[SevenNet-0 (machine-learned potential)] Sn₄Ni₃ (space group C2/m): atomic volume = 18.3 Å3/atom [experiment: volume 17.86 Å³/atom (diffraction)]
[PBEsol] Ni2MnGa (space group Fm-3m): DOS near EF (about ±0.2 eV) = 0.672 states/eV per atom, Fermi velocity averaged over the Fermi surface = 4.261 10⁵ m/s, spin polarization P close to the Fermi level = -32.25 %, max. atomic spin moment ms = 3.297 μ_B [experiment: ordered moment 3.05 μB (for Mn, 220 K, powder neutron diffraction)]
[LDA] TaAlLi₄O₆ (space group Amm2), +3% biaxial strain in (100), no Poisson relaxation: theoretical energy band gap = 3.14 eV
[PBE] Au₂K₃Rb₃O₂ (space group P-4m2), +2.4% strain applied along the [110] axis: atomic volume = 33.2 Å3/atom
[PBEsol] Rb3CrBr6 (space group I4/mmm), at 8 GPa: theoretical energy band gap = 1.28 eV
[PBEsol0] cadmoselite (cadmium selenide), +2% [0001] uniaxial strain, lateral dimensions fixed: theoretical Eg (direct) = 1.832 eV [experiment: unstrained CdSe (hexagonal, P63mc): band gap 1.74 eV]
[r2SCAN+rVV10] La₂BeSb₂S (space group P-6m2): atomic volume = 34.3 Å3/atom
[rev-vdW-DF2] PbSi₂C₂Sn (space group P3m1), -1.5% equibiaxial strain in (0001): atomic volume = 16.4 Å3/atom
[PET-OMat-S (machine-learned potential)] Pt5PdGe2Si (space group Amm2), +3% uniaxial strain along [010]: atomic volume = 15.6 Å3/atom
[PBEsol] LiInO2 (space group I41/amd), +1.2% biaxial strain in the (001) plane (remark: doubtful): directionally averaged hole effective mass (harmonic mean) = 1.248 m_e
[PET-OMat-S (machine-learned potential)] Cu₃Ru (space group Cmmm): formation energy per atom = 0.17 eV atom⁻¹
[MACE-MPA-0 (machine-learned potential)] PbSi7C8 (space group P3m1) (remark: without LO-TO splitting): top zone-centre optical mode = 852 cm^-1
[SevenNet-0 (machine-learned potential)] FeScO₃ (space group R-3): bulk modulus B0 = 170 GPa
[r2SCAN] ordered Ta₀.₅Nb₀.₅C (space group R-3m), under an applied pressure of 5 GPa: DOS near EF (about ±0.2 eV) = 0.323 states/eV per atom, Fermi velocity averaged over the Fermi surface = 7.848 10⁵ m/s
[PBEsol] AlInZr₄N₂ (space group P-6m2), +2% equibiaxial strain in (0001): strain component in the direction normal to (0001) = -1.478 %
[PBE] NaLiNb2O6 (space group R3), +0.75% shear strain between [0001] and [1-100]: CBM effective mass = 1.25 m_e